| Formula | Symmetry | System | Theory | Remark | Result | observed |
|---|---|---|---|---|---|---|
| orthorhombic Ba2Nb2O7 | No. 36 | - | GGA-PBEsol | doubtful | hole effective mass mh* harmonically averaged over directions 2.634 m_0 | - |
| hexagonal MnAs | No. 194 | - | GGA-PBEsol | - | ρ 7.283 g/cm^3; average nearest-neighbor distance ⟨dNN⟩ 2.459 Å; lattice parameter a 3.575 Å; cell parameter along the c axis 5.351 Å; ⟨dNN⟩ (As site, 6-fold coordination) 2.459 Å | density 6.3 g/cm³, a = 3.71, c = 5.69 Å (NiAs type) |
| orthorhombic Pb8S2Se3Te3 | No. 25 | - | HSE06@PBE | - | calculated bandgap 0.76 eV | - |
| trigonal Nb2Ti3W3N8 | No. 156 | - | GGA-PBEsol | - | density of electronic states g(E) within roughly 0.4 eV on either side of the Fermi level 0.344 states/eV per atom | - |
| monoclinic Cu2GeS3 | Cc | +2% biaxial strain in the (001) plane | GGA-PBEsol | - | E(ε) − E(0) 7.044 meV atom⁻¹; mean in-plane stress σ∥ (positive = tensile) 3.167 GPa | - |
| cubic Hg3NF3 | No. 221 | - | GGA-PBEsol | - | E_f -0.54 eV/atom | - |
| cubic perovskite KSnI3 | Pm-3m | at 6 GPa | GGA-PBEsol | - | calculated bandgap 0.00 eV | - |
| trigonal InAlPSb | No. 156 | - | PET-OMat-S (machine-learned potential) | - | lowest optical-branch frequency at the BZ center (negative for an imaginary mode) 49.00 1/cm | - |
| trigonal MgZnO2 | No. 156 | 17% unlike-species pairs, P3m1 ordering | MACE-MPA-0 (machine-learned potential) | - | volume 12.3 A^3/atom | - |
| monoclinic LaYCo4Cd4As4 | No. 6 | - | GGA-PBEsol | - | E_f -0.28 eV/atom | - |
| hexagonal B4N3P | No. 187 | - | HSE | - | calculated bandgap 0.44 eV | - |
| hexagonal SiO2 | No. 180 | ε_biax = -0.8% in the (10-10) plane | PBE+D3 | - | calculated minimum direct band gap 5.763 eV | unstrained SiO2 (P42/mnm): optical gap 8.75 eV (single crystal, 290 K, optical absorption threshold) |
| monoclinic Mo3ReS5Se3 | No. 8 | ε_biax = +1.2% in the (100) plane | PBE+D3(BJ) | - | lattice parameter a 25.19 Å; cell parameter along the b axis 3.211 Å; cell parameter along the c axis 5.580 Å; ρ 6.574 g/cm^3; average nearest-neighbor distance ⟨dNN⟩ 2.429 Å; distance from molybdenum to the closest atom in its first coordination shell 2.400 Å | - |
| ZrTaC2 | R-3m | - | revPBE | - | density of electronic states g(E) within roughly 0.2 eV on either side of the Fermi level 0.280 states/eV per atom; average Fermi velocity 7.303 10⁵ m/s | - |
| cubic NiSi2 | No. 225 | at 4.5 gigapascals | r²SCAN | - | density of electronic states g(E) within roughly 0.2 eV on either side of the Fermi level 0.266 states/eV per atom; average Fermi velocity 6.549 10⁵ m/s | - |
| B1 MgSe | - | +1.5% uniaxial deformation along [110] | GGA-PBE | - | E(ε) − E(0) 1.446 meV atom⁻¹; uniaxial stress (tension positive) 1.462 GPa | - |
| orthorhombic RhCo3 | No. 65 | - | MACE-MPA-0 (machine-learned potential) | - | incompressibility 206 GPa | - |
| rhombohedral Mn2Co4InAl | No. 166 | - | MACE-MPA-0 (machine-learned potential) | - | incompressibility 157 GPa | - |
| matlockite-type BaFI | - | - | PET-OMat-S+D3(BJ) (machine-learned potential) | - | volume 28.9 A^3/atom | volume 28.74 Å³/atom (diffraction) |
| monoclinic Sr2MgB2O6 | No. 12 | - | GGA-PBE | - | distance from oxygen to the closest atom in its first coordination shell 1.382 Å; longest O–neighbour distance in the first coordination sphere 1.398 Å | - |
| trigonal YAl2Ge2 | No. 164 | - | LAK | - | calculated bandgap 0.00 eV | - |
| C15 Laves phase BaPt2 | - | - | GGA-PBE | - | incompressibility 103 GPa | - |
| hexagonal AuSn | No. 194 | using the PtSn cell parameters | GGA-PBE | - | average nearest-neighbor distance ⟨dNN⟩ 2.769 Å; ⟨dNN⟩ (Au site, 8-fold coordination) 2.775 Å | - |
| BaCaZr2O6 | Amm2 | - | DFT-LDA | - | E_f -3.63 eV/atom | - |